DFT results

rock-salt calcium selenide
functional: HSE06
calculated min. direct gap: 4.021 eV
expt.: smallest direct gap = 4.9 eV (NaCl type, single crystal, 2 K, direct gap at X point)

BaZnOSe (Pm, monoclinic), +1.5% biaxial strain in the (001) plane
functional: HSE03
calculated min. direct gap: 1.824 eV

chalcopyrite copper gallium diselenide
functional: B3LYP
calculated min. direct gap: 1.365 eV
expt.: band gap = 1.67 eV (chalcopyrite, direct)

Sr2ZrSnO6 (I4/m), -2.4% biaxial strain in the (100) plane
functional: HSE06@PBE
calculated min. direct gap: 6.326 eV

K2TaNbO6 (R3m, rhombohedral), -2.25% biaxial strain in the (0001) plane, other dimensions held
functional: LDA
remark: doubtful: the cell may not be fully relaxed
calculated min. direct gap: 1.853 eV

RbBr2Cl (P4/mmm, tetragonal)
functional: HSE06
calculated min. direct gap: 2.789 eV

SrO (strontium oxide) (P6_3/mmc, hexagonal)
functional: PBE
calculated min. direct gap: 3.197 eV
expt.: SrO (Fm-3m): smallest direct gap = 5.79 eV (at X, at an unstated temperature, by optical measurements, on a single crystal)

Pb2HfTiO6 (P4mm, tetragonal)
functional: B3LYP
calculated min. direct gap: 4.397 eV

Ba2ZrTiO6 (P4mm, tetragonal)
functional: PBEsol
calculated min. direct gap: 2.405 eV

CaPbZrHfO6 (I-4, tetragonal), on the lattice of SrPbZrHfO6
functional: r2SCAN
calculated min. direct gap: 3.821 eV

W2S3Te (Pmn21)
functional: vdW-DF2
calculated min. direct gap: 1.225 eV

MgCd2Zn3O6 (Cm), at 10 GPa
functional: HSE06@PBE
calculated min. direct gap: 2.214 eV